compound & space group & case & functional & remark & calculated energy band gap [eV] & experiment \\
\hline
rhombohedral BN & - & - & rev-vdW-DF2 & - & 4.05 & optical gap 5.95 eV (3-layer polytype, 8 K, micro-photoluminescence) \\
ZnSnBi₂ & R3m & - & r2SCAN & - & 0.00 & - \\
ordered In₀.₇₅Ga₀.₂₅N & Cm & (010) surface plane, 6.9-Å-thick slab & HSEsol & - & 1.58 & - \\
ordered In₀.₅Al₀.₅N & I4̄2d & (110) surface plane, 9.9-Å-thick slab & HSE06 & - & 2.23 & In0.5Al0.5N (alloy, wurtzite, P63mc): optical gap 2.56 eV (film, sputtered on sapphire, degenerate n-type 10^20-10^21 cm-3, Burstein-Moss shifted) \\
wurtzite InAs & P63mc & (10-10) surface, 7.5 Å film & HSE06 & - & 1.38 & InAs (wurtzite, P63mc): band gap 0.48 eV (nanostructure, 10 K, polarized photocurrent spectroscopy) \\
ordered Mg₀.₄Zn₀.₆O & Cm & - & PBE+D3(BJ) & doubtful: the cell isn't fully relaxed & 1.47 & Mg0.4Zn0.6O (alloy, wurtzite, P63mc): optical gap 4.35 eV (film, 298 K, approximate, excitonic absorption edge, barrier layers, optical transmittance) \\
wurtzite CdTe & P63mc & (10-10) surface, 16.2 Å film & HSE06@PBE & - & 1.70 & CdTe (wurtzite, P63mc): band gap 1.53 eV (nanostructure, micro-photoluminescence) \\
ordered W₀.₅Mo₀.₅Si₂ & C2/m & (100) surface plane, 15.7-Å-thick slab & optB88-vdW & - & 0.00 & - \\
alpha-quartz SiO₂ & - & (0001) surface plane, 12.7-Å-thick slab & HSE06@PBE & - & 5.70 & bulk SiO2 (quartz, P3121): band gap 9.0 eV (approximate) \\
Pb₃SeTe₂ & P3̄m1 & (101̄0) surface plane, 15.8-Å-thick slab & HSE06@PBE & - & 1.06 & - \\
PbSn4Se5 & I4/mmm & (110) surface, 9.0 Å film & HSE03 & - & 0.59 & - \\
ordered Sn₀.₂₅Si₀.₇₅ & Cmcm & - & PBEsol & - & 0.16 & - \\